First-principles data

## hcp Tl, NM calculation
r2SCAN results
formation energy from the elements: 0.00 eV/atom

## S2Ti [#164]
r2SCAN results
formation energy from the elements: -1.50 eV/atom
expt.: formation enthalpy -407 kJ/mol (powder, thermochemical tables of Kubaschewski et al.)

## MnGaSi [P4/nmm]
r2SCAN results
formation energy from the elements: -0.17 eV/atom

## Na6Zn(SO4)4·2H2O [#2]
r2SCAN+rVV10 results
formation energy from the elements: -1.78 eV/atom

## realgar (As4S4) [#14]
r2SCAN+rVV10 results
formation energy from the elements: -0.16 eV/atom
expt.: formation enthalpy -0.16 eV/atom (realgar, 298.15 K)

## BaCu3S3 [#62]
r2SCAN+rVV10 results
formation energy from the elements: -0.88 eV/atom

## HfMo2 [Fd-3m]
r2SCAN results
formation energy from the elements: -0.17 eV/atom
expt.: formation enthalpy -19.2 kJ/mol (powder, high-temperature direct synthesis calorimetry)

## monoclinic Ba2BiO6Ta
r2SCAN results
formation energy from the elements: -2.77 eV/atom

## Ba2ZnSi2O7 [C2/c]
r2SCAN results
formation energy from the elements: -3.00 eV/atom

## CuGdO2 [#166]
r2SCAN results
formation energy from the elements: -2.50 eV/atom

## Se3Y2 [#70]
r2SCAN results
formation energy from the elements: -2.20 eV/atom

## Bi13O20 [#197]
HSE06 results
formation energy from the elements: -1.06 eV/atom